Computed values

compound & symmetry & system & method & result & lab value \\
\hline
tantalum(V) nitride & C2/m, monoclinic & spin-paired calculation & r²SCAN & ρ 9.89 g cm⁻³; cohesive energy E$_{c}$ 7.17 eV per atom & Ta3N5 (Ti3O5 type, C2/m): density = 10.04 g/cm³ (calculated from lattice constants, electron diffraction) \\
TiPdAu3 & Cm & - & r²SCAN & bulk modulus B 174 GPa & - \\
SrFe$_{2}$O$_{3}$(OH)$_{2}$·9H$_{2}$O & P-1, triclinic & - & r2SCAN+rVV10 & ρ 2.35 g cm⁻³; energy relative to the most stable decomposition products 46 meV per atom; cohesive energy E$_{c}$ 3.92 eV per atom & - \\
Sc3Au & Pnma & - & r²SCAN & magnetic moment per atom 0.00 μB/atom & - \\
Co-Pd compound CoPd$_{3}$ & P-6m2, hexagonal & - & r²SCAN & highest magnetic moment on any atom 2.28 μ_B; magnetization 0.63 T; Fermi-level spin polarization magnitude 69 %; energy gain of the FM state over the most stable alternative spin configuration 17 meV per magnetic atom & CoPd3 (alloy, Fm-3m): saturation moment per atom = 0.85 μB (magnetic induction); CoPd3 (phase not stated): ordered moment = 1.92 μB (for Co, neutron diffraction) \\
scandium molybdenum oxide Sc$_{2}$MoO$_{5}$ & P2$_{1}$/c, monoclinic & - & HSE & average volume per atom 11.2 Å³/atom & - \\
GaRhF6 & P-421m & - & r²SCAN & ρ 5.00 g cm⁻³; energy relative to the most stable decomposition products 34 meV per atom; cohesive energy E$_{c}$ 4.02 eV per atom & - \\
titanium tungsten oxide TiW$_{2}$O$_{7}$ & Pnna, orthorhombic & - & r2SCAN+U+rVV10 & theoretical bandgap 0.27 eV & - \\
platinum germanide PtGe$_{3}$ & Im-3, cubic & - & r²SCAN & magnetic moment per atom 0.00 μB/atom & - \\
AlMoO$_{7}$P & P2$_{1}$/c, monoclinic & - & r2SCAN+rVV10 & theoretical bandgap 3.49 eV & - \\
lanthanum chromium oxide La$_{6}$Cr$_{6}$O$_{17}$ & C2, monoclinic & (10-2) facet & r2SCAN+U & ionisation energy 4.34 eV & - \\
Co-Ga compound Co$_{2}$Ga$_{3}$ & P-3m1, trigonal & - & r2SCAN+DMFT at 600 K with a fixed double counting & relative DMFT spectral weight of the magnetic ions at the poorer gap edge (taken as 0 for no gap or a gap set by a wide band) 0.00 % & - \\